Simulation summary

When GeY [#216] is calculated with SCAN, the theoretical electronic band gap is 0.00 eV. In the lab, GeY (Cmcm) shows a band gap of 0 eV (metallic, no gap).
When C2N4O4Te3 [C2/c] is calculated with HSE06+D3, the lattice parameter a is 14.35 Å, the lattice constant b is 9.142 Å, the lattice parameter c is 9.197 Å, the crystallographic density D_x is 3.567 g/cm³, the mean NN distance is 1.505 Å and the β (conventional cell) is 125.6 degrees.
We ran rSCAN on GeIn4Ti5 [#123] and found that its theoretical electronic band gap is 0.00 eV.
We ran PET-OMat-S+D3(BJ) (machine-learned potential) on Y2Si2O7 [P21/m] and found that its volume is 12.9 Å^3/atom. Measurements on it find a volume of 12.79 Å³/atom (diffraction).
We ran DFT-r2SCAN on discandium trisulfide [#70] ((001) plane strained biaxially by +2.4%) (remark: doubtful) and found that its electron band mass is 0.53 m₀.
When C6H14AgN4O12 [#2] ((001) plane strained biaxially by -1%) is calculated with HSE06+D3(BJ), the theoretical electronic band gap is 0.00 eV.
We ran PET-OMat-S (machine-learned potential) on Co9CuFe2 [#123] and found that its elastic constant C44 is 114.3 GPa, its VRH Poisson's ratio is 0.320, its longitudinal acoustic velocity (polycrystalline average) is 5.681 km/s, its shear sound speed (polycrystalline) is 2.921 km/s and its θ_D^el is 436.9 K.
When O4TaTi [#18] is calculated with DFT-PBEsol, the volume is 11.0 Å^3/atom.